Calculated properties

LDA predicts that Cd substituting for Sb (site 1 of 3) in a sheet of BiSb3Se6 (1 in 6) has a theoretical largest gap near E_F of 0.645 eV and a theoretical E_gap (HOMO-LUMO) of 0.000 eV.
HSE predicts that the P_O defect (next to 2 Al and 2 Sc) in ScAlO3 (R32) (1 in every 24 substituted) has a theoretical largest gap near E_F of 1.975 eV, a theoretical E_gap (HOMO-LUMO) of 1.840 eV, a cell spin magnetic moment of 1 μB and a highest spin magnetic moment among all atomic sites of 0.340 μB.
Experiment gives undoped YNbO4 (monoclinic fergusonite, C2/c) a band gap of 4.56 eV (powder, 300 K, diffuse reflectance). HSE06@PBE predicts that a neutral Nb vacancy in YNbO4 (P21) (24-atom cell) has a theoretical largest gap near E_F of 2.172 eV, a theoretical E_gap (HOMO-LUMO) of 1.923 eV, a cell spin magnetic moment of 1 μB and a highest spin magnetic moment among all atomic sites of 0.374 μB.
LDA predicts that the neutral O_i defect in Y3InN4 (Cmmm) (32-atom supercell) has a theoretical largest gap near E_F of 0.793 eV and a theoretical E_gap (HOMO-LUMO) of 0.793 eV.
HSE06@PBE gives the neutral Va_S defect (site 2 of 6) in WMo3S6Se2 (Cm) (24-atom supercell) a theoretical largest gap near E_F of 0.799 eV and a theoretical E_gap (HOMO-LUMO) of 0.799 eV.
GGA-PBE gives InAl2P3 (Cm) a theoretical largest gap near E_F of 1.814 eV and a theoretical E_gap (HOMO-LUMO) of 1.814 eV.
In the lab, Li2O (Fm-3m) shows a band gap of 8.0 eV (single crystal). optB88-vdW predicts that antifluorite Li2O has a theoretical largest gap near E_F of 5.177 eV and a theoretical E_gap (HOMO-LUMO) of 5.177 eV.
GGA-PBE predicts that scheelite HfGeO4 has a theoretical largest gap near E_F of 4.102 eV and a theoretical E_gap (HOMO-LUMO) of 4.102 eV.
When undoped Cu2ZnSnSe4 (kesterite, I-4) is measured, the band gap is 1.0 eV (approximate value). GGA-PBEsol gives the Cd_Cu defect (site 1 of 2) in kesterite Cu2ZnSnSe4 (+2.4% biaxial strain in the (001) plane, 1/8 doping) a theoretical largest gap near E_F of 0.240 eV and a theoretical E_gap (HOMO-LUMO) of 0.000 eV.
PBE0 predicts that ordered Sn0.5Si0.5C (P63mc) has a theoretical largest gap near E_F of 3.222 eV and a theoretical E_gap (HOMO-LUMO) of 3.222 eV.
AM05 gives Bi substituting for Ge (site 6 of 6) in Ge2SeTe (P3m1) (1 in 18) a theoretical largest gap near E_F of 0.330 eV and a theoretical E_gap (HOMO-LUMO) of 0.000 eV.
HSE gives BaScO2I (Cmcm) a theoretical largest gap near E_F of 4.181 eV and a theoretical E_gap (HOMO-LUMO) of 4.181 eV.